Simulation summary

We ran PBEsol on cubic InTe (Fm-3m) (at 3 GPa) and found that its electronic density of states near the Fermi level (within about 0.2 eV) is 0.457 states/eV per atom.
When orthorhombic TaW (Cmmm) (-1.5% uniaxial strain along [001]) is calculated with PBE, the electronic density of states near the Fermi level (within about 0.2 eV) is 0.735 states/eV per atom, the ⟨vF⟩ is 6.454 10⁵ m/s, the elastic strain energy is 2.620 meV per atom and the axial stress under uniaxial loading (tensile positive) is -3.290 GPa.
When cubic MnRhNiSn (F-43m) (+3% biaxial strain in the (111) plane) is calculated with LDA, the electronic density of states near the Fermi level (within about 0.2 eV) is 0.784 states/eV per atom, the ⟨vF⟩ is 3.832 10⁵ m/s, the spin polarisation of the electronic states near the Fermi level is -30.11 % and the maximum local spin moment is 3.499 μB.
When trigonal WV3As4 (P-3m1) is calculated with PBE, the electronic density of states near the Fermi level (within about 0.2 eV) is 0.536 states/eV per atom.
When monoclinic Pb2Sn2Se3Te3 (Cm) is calculated with vdW-DF-cx, the electronic density of states near the Fermi level (within about 0.2 eV) is 0.451 states/eV per atom.
We ran PBE on orthorhombic ordered NiGe0.5Si0.5 (Pmn21) (+3% uniaxial strain along [100], other dimensions held) and found that its electronic density of states near the Fermi level (within about 0.2 eV) is 0.288 states/eV per atom, its elastic strain energy is 7.009 meV per atom and its axial stress under uniaxial loading (tensile positive) is 5.651 GPa.
We ran PBEsol on cubic YHg (Pm-3m) and found that its electronic density of states near the Fermi level (within about 0.2 eV) is 1.054 states/eV per atom, its ⟨vF⟩ is 3.596 10⁵ m/s, its intraband plasma frequency ωp (isotropic average) is 4.523 eV and its mean ρ0 × λ over crystal directions is 11.85 10⁻¹⁶ Ω m².
We ran PBEsol on C15 TaV2 and found that its electronic density of states near the Fermi level (within about 0.2 eV) is 1.323 states/eV per atom.
We ran PBEsol on orthorhombic Ta2MoCN2 (Amm2) (+2.4% shear strain between [001] and [100]) and found that its electronic density of states near the Fermi level (within about 0.2 eV) is 0.181 states/eV per atom, its elastic strain energy is 3.737 meV per atom and its shear stress is 4.403 GPa.
We ran LAK on hexagonal Ti3Co3Ge2Si (P-6) and found that its electronic density of states near the Fermi level (within about 0.2 eV) is 0.664 states/eV per atom.
When tetragonal CuO (P42/mmc) is calculated with TPSS, the electronic density of states near the Fermi level (within about 0.2 eV) is 0.545 states/eV per atom and the ⟨vF⟩ is 3.049 10⁵ m/s.
When trigonal SnP (P-3m1) is calculated with r2SCAN, the electronic density of states near the Fermi level (within about 0.2 eV) is 0.177 states/eV per atom and the ⟨vF⟩ is 4.919 10⁵ m/s.
When hexagonal ScFeGe (P-62m) (+1% biaxial strain in the (10-10) plane, other dimensions held) is calculated with LDA, the electronic density of states near the Fermi level (within about 0.2 eV) is 1.137 states/eV per atom, the spin polarisation of the electronic states near the Fermi level is -51.50 % and the maximum local spin moment is 1.779 μB. As measured, unstrained ScFeGe (hexagonal Fe2P-type, P-62m) has an ordered moment of 0.53 μB (single crystal, for Fe, 4 K, single-crystal neutron diffraction).
When monoclinic CoPtNi2Si4 (Pm) (+2.4% biaxial strain in the (001) plane) is calculated with PBEsol, the electronic density of states near the Fermi level (within about 0.2 eV) is 0.290 states/eV per atom, the elastic strain energy is 13.89 meV per atom and the mean in-plane stress σ∥ (positive = tensile) is 7.044 GPa.
We ran PBEsol on orthorhombic FeNiB2 (Amm2) and found that its electronic density of states near the Fermi level (within about 0.2 eV) is 0.448 states/eV per atom, its ⟨vF⟩ is 3.077 10⁵ m/s, its spin polarisation of the electronic states near the Fermi level is 6.28 % and its maximum local spin moment is 0.988 μB.
When rhombohedral HfNbCN (R3m) is calculated with PBE, the electronic density of states near the Fermi level (within about 0.2 eV) is 0.326 states/eV per atom and the ⟨vF⟩ is 6.748 10⁵ m/s.
When cubic Ti3Pt (Pm-3n) is calculated with r2SCAN, the electronic density of states near the Fermi level (within about 0.2 eV) is 1.168 states/eV per atom.
When hexagonal CaIn2 (P63/mmc) (+0.5% biaxial strain in the (10-10) plane) is calculated with PBE+D3(BJ), the electronic density of states near the Fermi level (within about 0.2 eV) is 0.168 states/eV per atom.
We ran PBEsol on hexagonal Ti3Bi (P63/mmc) and found that its electronic density of states near the Fermi level (within about 0.2 eV) is 1.528 states/eV per atom.
When trigonal CaAl2Ge2 (P-3m1) is calculated with r2SCAN, the electronic density of states near the Fermi level (within about 0.2 eV) is 0.072 states/eV per atom.
We ran PBEsol on orthorhombic ZrTiPdSi3 (Amm2) and found that its electronic density of states near the Fermi level (within about 0.2 eV) is 0.702 states/eV per atom.
We ran LDA on trigonal Ga2NP (P3m1) and found that its electronic density of states near the Fermi level (within about 0.2 eV) is 0.220 states/eV per atom.
We ran LDA on trigonal AgInOTe (P3m1) and found that its electronic density of states near the Fermi level (within about 0.2 eV) is 0.444 states/eV per atom and its ⟨vF⟩ is 4.529 10⁵ m/s.
When trigonal Ge2TiSbTe5 (P3m1) (-3% uniaxial strain along [11-20]) is calculated with rev-vdW-DF2 (remark: doubtful), the electronic density of states near the Fermi level (within about 0.2 eV) is 0.435 states/eV per atom and the spin polarisation of the electronic states near the Fermi level is 61.60 %.